Calculated properties

PBEsol gives KBiHf$_2$O$_6$ (space group I$\bar{4}$2m) a theoretical density of 8.760 g/cc, a mean nearest-neighbour (NN) spacing of 2.172 angstrom, a cell length a of 5.660 angstrom, a c of 8.295 angstrom and an average K-site bond length (8 nearest neighbors) of 2.787 angstrom.
PBEsol gives RuCu$_2$Al$_6$ (space group Fmmm) a cell length a of 5.725 angstrom, a b-axis lattice constant of 5.737 angstrom, a c of 17.63 angstrom, a theoretical density of 4.475 g/cc and a mean nearest-neighbour (NN) spacing of 2.490 angstrom.
HSE06@PBE gives SnSi$_7$C$_8$ (space group P3m1) (+3% uniaxial deformation along [11$\bar{2}$0]) a calculated band gap of 1.2 eV.
HSE06@PBE predicts that Ga$_4$TeSe$_2$S (space group P3m1) (under biaxial strain of -1.2% in the (0001) plane) has a calculated band gap of 1.3 eV.
PET-MAD-S 1.6 (machine-learned potential) gives TlInN$_2$ (space group P3m1) (under biaxial strain of +2% in the (10$\bar{1}$0) plane) an E(ε) − E(0) of 7.725 meV per atom and an average in-plane stress (σ$_{xx}$ + σ$_{yy}$)/2 (tensile > 0) of 3.659 GPa.
HSE06@PBE gives Mo$_4$SeTe$_7$ (space group P3m1) (+1% uniaxial deformation along [1$\bar{1}$00]) a calculated minimum vertical band gap of 1.074 eV.
PBE predicts that Sn$_3$GeSi$_2$N$_8$ (space group Pm) (+1.5% equibiaxial strain in (100), other strain components zero) has a calculated band gap of 0.9 eV.
MACE-MPA-0 (machine-learned potential) predicts that Ta3MnS6 (space group P63/mcm) has a bulk modulus K of 50 GPa.
SevenNet-l3i5 (machine-learned potential) gives HfSn$_3$O$_8$ (space group I$\bar{4}$2m) a V/N of 12 A^3/atom.
HSE06 predicts that Fe$_4$Co$_4$CN (space group P4/mmm) has a calculated band gap of 0.0 eV.
SCAN predicts that Sr$_3$Hf$_2$ZrO$_9$ (space group P4/mmm) (+3% equibiaxial strain in (001), other strain components zero) has a calculated minimum vertical band gap of 4.143 eV.
SCAN gives tetragonal Ta₄AsBr (space group P4mm) a density of electronic states g(E) within roughly 0.2 eV on either side of the Fermi level of 0.638 states/eV per atom.
PBE predicts that MgCdSn$_2$O$_6$ (space group R3) (under biaxial strain of +1% in the (0001) plane) has a V/N of 13 A^3/atom.
PBE+D3(BJ) gives MoVS$_2$Se$_2$ (space group P3m1) (under biaxial strain of +3% in the (0001) plane) a perpendicular strain ε$_⊥$ along the (0001) normal of -1.269 %.
HSE06 predicts that Sc$_2$H$_3$P$_3$O$_9$ (space group P6$_3$/m) has a calculated minimum vertical band gap of 6.713 eV.
MACE-MPA-0 (machine-learned potential) predicts that Mg$_2$CdHgTe$_4$ (space group Cm) (under biaxial strain of -1.5% in the (001) plane) has an E(ε) − E(0) of 2.357 meV per atom and an average in-plane stress (σ$_{xx}$ + σ$_{yy}$)/2 (tensile > 0) of -0.711 GPa.
HSE06+D3(BJ) predicts that CdZnO$_2$ (space group Cm) (Cm ordering, 50% unlike pairs) (remark: doubtful: it includes the strain energy of another functional's geometry) has an energy relative to the Cm ordering with 58% unlike pairs of 24.13 meV per atom.
EAM (force field) gives Fe$_3$Ni$_2$ (space group Fmmm) (remark: without LO-TO splitting) a highest phonon wavenumber at q = 0 (without LO–TO splitting) of 370 cm^-1.
r2SCAN gives BiAlO$_3$ (space group P6$_3$/mmc) a theoretical density of 7.369 g/cc, a mean nearest-neighbour (NN) spacing of 1.963 angstrom, a cell length a of 3.504 angstrom, a c of 12.04 angstrom and an average Bi-site bond length (6 nearest neighbors) of 2.350 angstrom. When BiAlO3 (perovskite, R3c) is measured, the density is 8.201 g/cm³ (from unit-cell volume).
PBEsol predicts that Pb$_4$C$_3$Ge (space group Amm2) (+2% uniaxial deformation along [001]) has a V/N of 22 A^3/atom.
AM05 gives Pb$_2$CoWS$_6$ (space group Fm$\bar{3}$m) (at a pressure of 8 GPa) a calculated band gap of 0.0 eV.
r2SCAN predicts that Ni has a V/N of 11 A^3/atom. In experiments on Ni (Fm-3m), the volume is 10.94 Å³/atom (diffraction).
PBEsol gives YAlO$_3$ (space group R32) (-3% uniaxial deformation along [0001]) an E(ε) − E(0) of 5.443 meV per atom and a uniaxial normal stress (compression negative) of -4.918 GPa.
EAM (force field) predicts that α-Ta (under biaxial strain of +0.5% in the (001) plane) has a V/N of 18 A^3/atom. As measured, unstrained Ta (Im-3m) has a volume of 18.06 Å³/atom (diffraction).
rev-vdW-DF2 predicts that GaB5N5P (space group P3m1) has a V/N of 9 A^3/atom.
SevenNet-0 (machine-learned potential) gives monoclinic BaLuAl₄Ge₄ (space group P2/m) a V/N of 23 A^3/atom.
PBE gives BaNi2GeSi (space group I4mm) a ΔH$_f$ of -0.5 eV atom⁻¹.
PBEsol gives Mn2ZnTe3 (space group P-3m1) (-1.5% uniaxial strain along [0001], other dimensions held) a mean nearest-neighbour (NN) spacing of 2.770 angstrom, a distance from manganese to the closest atom in its first coordination shell of 2.756 angstrom and a distance from Mn to its farthest first-shell neighbor of 2.757 angstrom.
MACE-MPA-0+D3(BJ) (machine-learned potential) gives KYHf2O6 (space group Amm2) a V/N of 14 A^3/atom.
PBE predicts that Pt has a C$_{44}$ of 65.57 GPa, a Poisson's ratio (Hill) of 0.396, an isotropic aggregate V$_P$ of 3.951 km s⁻¹, a polycrystalline shear wave velocity of 1.640 km s⁻¹ and a Θ$_D$ (elastic) of 221.0 K. In experiments on it, the C44 is 76.5 GPa (single crystal, 300 K), the Poisson's ratio is 0.39, the longitudinal speed of sound is 4.15 km/s, the transverse speed of sound is 1730 m/s (293 K) and the Debye temperature is 225 K.
LDA predicts that 2H-MoTe$_2$ (space group P6$_3$/mmc) (under biaxial strain of -2% in the (0001) plane) has a calculated band gap of 0.7 eV. As measured, MoTe2 (P63/mmc) has a band gap of 0.85 eV (ionic gate spectroscopy).
PBE gives In$_4$AlSb$_5$ (space group Imm2) (remark: doubtful: it includes the strain energy of another functional's geometry) a ΔH$_f$ of -0.1 eV atom⁻¹.